Calculated properties

* willemite-II trisilicon tetranitride: PET-OMAD-S+D3(BJ) (machine-learned potential) enthalpy of formation -1.27 eV atom⁻¹; vs expt.: Si3N4 (phase not stated): formation enthalpy = -787.8 kJ/mol (298.15 K)
* ordered Hf0.5Ti0.5N in Pmmn: r2SCAN+D3(BJ)-ATM enthalpy of formation -1.87 eV atom⁻¹
* MoSeTe in P3m1: DFT (LDA) (remark: doubtful: it includes the strain energy of another functional's geometry) enthalpy of formation -0.48 eV atom⁻¹
* ordered W0.5Mo0.5Ge in P-3m1: MACE-MPA-0 (machine-learned potential) enthalpy of formation 0.09 eV atom⁻¹
* cubic sodium tetrathiophosphate: PBE+D3 (remark: doubtful: it includes the strain energy of another functional's geometry) enthalpy of formation -1.02 eV atom⁻¹
* Pd4Ni2Ge3 in Amm2: DFT (r2SCAN) enthalpy of formation -0.44 eV atom⁻¹
* MgZn2SiO5 in P4/nmm: DFT-PBE enthalpy of formation -2.11 eV atom⁻¹
* BaNb2O6 in P-31m: DFT (r2SCAN) enthalpy of formation -3.11 eV atom⁻¹
* Tl3AsSe2S in Cm: DFT-PBE enthalpy of formation -0.30 eV atom⁻¹
* D024 HfPd3 in P63/mmc: DFT-PBEsol enthalpy of formation -0.90 eV atom⁻¹; vs expt.: formation enthalpy = -0.917 eV per atom
* SnSiO4 in C2221: DFT-PBE enthalpy of formation -2.00 eV atom⁻¹
* ordered W0.5Mo0.5O3 in Amm2: rev-vdW-DF2 enthalpy of formation -2.14 eV atom⁻¹
* MoReS4 in Cm: PET-OMat-S (machine-learned potential) (remark: doubtful: it includes the strain energy of another functional's geometry) enthalpy of formation -0.59 eV atom⁻¹
* HgZn3S2Se2 in Amm2: PBE+D3 (remark: doubtful: it includes the strain energy of another functional's geometry) enthalpy of formation -0.60 eV atom⁻¹
* ordered Ge0.25Si0.75 in P3m1: DFT-PBEsol enthalpy of formation 0.02 eV atom⁻¹
* Ga2AlNP2 in Imm2: PET-OMat-S (machine-learned potential) enthalpy of formation -0.45 eV atom⁻¹